At the TPSS level, trigonal Hf₂TiO₆ (space group P-3m1, no. 164) (remark: doubtful: it includes the strain energy of another functional's geometry) shows a formation energy of -3.29 eV/atom.
According to HSE03, tetragonal BaPbTi₂O₆ (space group P4/mmm, no. 123) (on the lattice of SrPbTi2O6) has a calculated band gap of 2.37 eV.
According to GGA-PBEsol, tetragonal Sc₃In₂N₅ (space group I4/mmm, no. 139) (-2% biaxial strain in the (001) plane) has a lowest optical phonon at the zone centre (negative if imaginary) of 92.19 cm⁻¹.
According to GGA-PBE, Pb3ZrTi2O9 (space group Pmm2) has a formation energy of -2.39 eV/atom.
At the r²SCAN level, BaCaHf2O6 (space group P4/mmm) (remark: without LO-TO splitting) shows a highest zone-center phonon of 831 cm-1.
At the vdW-DF-C09 level, Ru11Mo (space group Pmm2) (+3% uniaxial strain along [100]) shows a density of states within about 0.4 eV of the Fermi level of 0.880 states/eV per atom.
According to MACE-MPA-0 (machine-learned potential), wurtzite CdSe (space group P63mc) has a shear modulus (Hill average) of 13.09 GPa, a Young's modulus (Hill average) of 35.34 GPa, an elastic constant C11 of 57.36 GPa, an elastic constant C12 of 33.33 GPa, an elastic constant C13 of 25.84 GPa and an elastic constant C33 of 68.60 GPa. Experimentally, CdSe (P63mc) has a shear modulus of 15.29 GPa (polycrystal, 295 K, from pulse-echo speeds of sound), a Young's modulus of 42 GPa, a C11 of 74 GPa (single crystal, 298 K), a C12 of 45.2 GPa (hexagonal, single crystal, constant electric field), a C13 of 39.3 GPa (hexagonal, single crystal, constant electric field) and a C33 of 84.5 GPa (wurtzite).
At the revPBE level, InAl2 (space group I4/mmm) (at 4 GPa) (remark: doubtful) shows a density of states within about 0.2 eV of the Fermi level of 0.395 states/eV per atom.
At the GGA-PBE level, YScAlN3 (space group Imm2) (+3.6% biaxial strain in the (001) plane, other dimensions held) shows a calculated band gap of 0.62 eV.
At the HSEsol level, hexagonal HgSnSeTe (space group P-6m2, no. 187) shows a calculated band gap of 0.00 eV.
At the GGA-PBEsol level, CrFeCuGa (space group P4mm) (at 16 GPa) shows a density of states within about 0.4 eV of the Fermi level of 0.852 states/eV per atom and a largest spin moment on one atom of 2.460 μB.
At the GGA-PBE level, cubic CdZnIn₄O₈ (space group F-43m, no. 216) (+2% biaxial strain in the (110) plane, other dimensions held) shows a calculated band gap of 0.96 eV.
According to SevenNet-l3i5 (machine-learned potential), rhombohedral CaSnSe₂ (space group R-3m, no. 166) (+0.75% biaxial strain in the (11-20) plane) has an energy relative to the unstrained cell of 0.746 meV/atom and a mean in-plane stress, positive in tension of 0.565 GPa.
At the GGA-PBEsol level, orthorhombic VFe (space group Cmmm, no. 65) shows a formation energy of -0.13 eV/atom.
At the revPBE level, pyrite-type RuS2 (space group Pa-3) shows a volume of 15.2 Å³/atom. Experimentally, it has a volume of 14.72 Å³/atom (diffraction).
According to HSE06@PBE, a sheet of WSSe (remark: doubtful) has an electron affinity of 3.79 eV.
According to GGA-PBEsol, rhombohedral Ag₂TaNbO₆ (space group R3, no. 146) has a hole mass (harmonic mean over directions) of 1.760 m_e.
At the MACE-MPA-0 (machine-learned potential) level, tetragonal Sr₂TaSnO₆ (space group P4/mmm, no. 123) (at 4.5 GPa) shows a volume of 13.4 Å³/atom.
According to GGA-PBEsol, cubic LiCaAgAl (space group F-43m, no. 216) (at 7.5 GPa) has a volume of 17.1 Å³/atom.
According to GGA-PBE, tetragonal CuSn (space group P4/mmm, no. 123) (remark: without LO-TO splitting) has a highest zone-center phonon of 105 cm-1.
According to DFT-LDA, tetragonal Ti₂Ag (space group I4/mmm, no. 139) has a mean Fermi velocity of 3.141 10⁵ m/s.
At the Stillinger-Weber (force field) level, Zn2SeTe (space group P3m1) (at 8 GPa) shows a lowest optical phonon at the zone centre (negative if imaginary) of 77.40 cm⁻¹.
At the r²SCAN level, hexagonal GaVGe₂ (space group P6₃mc, no. 186) shows a volume of 18.0 Å³/atom.
According to GGA-PBE, rhombohedral AlGaZnO₄ (space group R3m, no. 160) (-1.5% uniaxial strain along [11-20]) has a mean transverse strain of 0.586 %.
According to GGA-PBE, SiGe3O8 (space group C2) (+2% uniaxial strain along [010]) has a hole mass (harmonic mean over directions) of 2.679 m_e.
According to GGA-PBEsol, rhombohedral PZT 50/50 (space group R3m, no. 160) (-1.6% biaxial strain in the (0001) plane) has a hole mass (harmonic mean over directions) of 0.599 m_e, an energy relative to the unstrained cell of 6.620 meV/atom and a mean in-plane stress, positive in tension of -4.774 GPa.
According to GGA-PBE, eta2-AlCu (+2.4% biaxial strain in the (100) plane, other dimensions held) has a mean distance to the nearest neighbour of 2.507 Å, a shortest distance from Al to its first shell of neighbours of 2.421 Å and a longest distance from Al to its first shell of neighbours of 3.130 Å.
At the GGA-PBE level, hexagonal aluminum nitride (space group P-6m2, no. 187) shows a calculated band gap of 1.88 eV. Measurements on AlN (wurtzite, P63mc) find a band gap of 6.0 eV (300 K).
According to GGA-PBE, cubic BTO (space group Pm-3m, no. 221) (on the lattice of SrTiO3) has a lowest optical phonon at the zone centre (negative if imaginary) of -98.64 cm⁻¹.
According to r²SCAN, hexagonal InGa₂N₃ (space group P6₃mc, no. 186) (+2% uniaxial strain along [11-20]) has an energy relative to the unstrained cell of 3.422 meV/atom and a uniaxial stress, positive in tension of 4.418 GPa.
At the GGA-PBEsol level, orthorhombic zirconium diarsenide (space group Pnma, no. 62) (+4.5% biaxial strain in the (100) plane, other dimensions held) shows a density of states within about 0.4 eV of the Fermi level of 0.230 states/eV per atom.
At the PET-MAD-S 1.6 (machine-learned potential) level, OsPAs (space group Pmn21) shows a volume of 16.0 Å³/atom.